formula; symmetry; case; method; remark; result; measured
CrPt7; P-1; -; DFT-r2SCAN; -; volume 15.1 Å³ per atom; -
(100) SiSn surface; Pmna; 4.2 Å film, hydrogen-capped; DFT-r2SCAN; -; electron affinity 3.23 eV; -
BaZrN2; P4/nmm; -; DFT-HSE06; -; theoretical smallest direct gap 2.117 eV; smallest direct gap = 1.99 eV (298 K, diffuse reflectance)
MgCdZnSe3; Cm; neutral zinc monovacancy, 36-atom cell, from the pure elements; DFT (LDA); doubtful: it includes the strain energy of another functional's geometry; formation energy 3.78 eV; -
Hf2Pt2AlSb; Fdd2; -; DFT-HSE06; -; "theoretical widest gap near the Fermi level 1.367 eV; theoretical gap between filled and empty levels 1.367 eV"; -
Y3AsTe2; P-3m1; substitutional zirconium impurity at the yttrium site (next to 3 As and 3 Te), 1 in 12; TM; doubtful: it includes the strain energy of another functional's geometry; substitution energy 1.45 eV; -
NiAuAgIn2; P3m1; -; HISS; -; theoretical band gap 0.00 eV; -
SrPt6Ga4; P-6m2; neutral Ga vacancy (9-fold site), 33-atom cell, from the pure elements; rev-vdW-DF2; doubtful: it includes the strain energy of another functional's geometry; formation energy 1.46 eV; -
MnP4; Cc; -; DFT-HSE06; -; "theoretical widest gap near the Fermi level 1.730 eV; theoretical gap between filled and empty levels 1.730 eV"; MnP4 (monoclinic 8-layer (8L), C2/c): band gap = 0.28 eV (single crystal, thermal gap, twice the resistivity activation energy, resistivity vs temperature)
La2AsSe; I4_1/amd; -; rev-vdW-DF2; doubtful: it includes the strain energy of another functional's geometry; formation energy -1.86 eV per atom; -
Mn2Zn5; C2/c; (001) surface, 10.2 Å film; DFT-r2SCAN; not the ground state; net magnetic moment 1.13 μB per atom; -
chalcopyrite copper aluminum selenide; -; substitutional indium impurity at the copper site, 1 in 10; DFT-HSE06; -; "theoretical widest gap near the Fermi level 1.180 eV; theoretical gap between filled and empty levels 1.180 eV"; undoped CuAlSe2 (chalcopyrite, I-42d): band gap = 2.67 eV (298 K)
(110) Ir3PtGa4 surface; P4/mmm; 10.3 Å film; DFT-r2SCAN; -; "mean distance to the nearest neighbour 2.551 Å; distance between the film's outermost nuclei 9.035 Å; shortest distance between two atoms 2.457 Å"; -
Tl2Fe3S4; C2/m; neutral thallium monovacancy, 36-atom cell, from the pure elements; DFT-r2SCAN; doubtful: the cells may be in different spin or electronic states, so their differences needn't come from the stated change; formation energy -5.16 eV; -
CsMg4PAs2; P4/mmm; substitutional tellurium impurity at the phosphorus site, 1 in 4; DFT-r2SCAN; -; "lattice constant a 4.478 Å; lattice constant c 10.79 Å; mean distance from the doped site to its 8 nearest neighbours 2.990 Å; change in volume per atom 2.651 %"; -
(001) NpS2 surface; P4/nmm; 7.5 Å film; DFT (LDA); -; "density of states within about 0.2 eV of the Fermi level 2.395 states/eV per atom; spin polarisation near the Fermi level 89.71 %; largest spin moment on one atom 3.256 μB"; -
Ba2IrO4; I4/mmm; substitutional cadmium impurity at the iridium site, 1 in 5; DFT-r2SCAN; -; substitution energy -1.36 eV; -
(100) MoCoNi2Si5 surface; I-4m2; 3.8 Å film; DFT-PBEsol; -; work function 4.59 eV; -
Hf2S3Se; P2_1/m; neutral hydrogen interstitial, 24-atom cell, from the pure elements; r²SCAN+D3(BJ); -; formation energy 0.97 eV; -
(101) La3W2N6 surface; I4/mmm; 3.9 Å film; DFT-r2SCAN; -; surface energy 1.45 J/m²; -
Au4AgSn; -; thin (010)-oriented layer, about 13 Å thick (on the ordered crystal's own axes), with In for the outermost Au; DFT-r2SCAN; -; density of states within about 0.2 eV of the Fermi level 0.306 states/eV per atom; -
(10-10) Sc3RuGa2Al3 surface; P-62m; 17.2 Å film; DFT-PBEsol; -; density of states within about 0.2 eV of the Fermi level 0.675 states/eV per atom; -
TiPd2; I4/mmm; substitutional gold impurity at the palladium site, 1 in 18; DFT-r2SCAN; -; "lattice constant a 3.266 Å; lattice constant c 8.647 Å; mean distance from the doped site to its 14 nearest neighbours 2.919 Å; change in volume per atom 0.586 %"; -
(010) In5PAsSb3 surface; Imm2; 8.9 Å film; DFT-HSE06; -; ionization potential 4.96 eV; -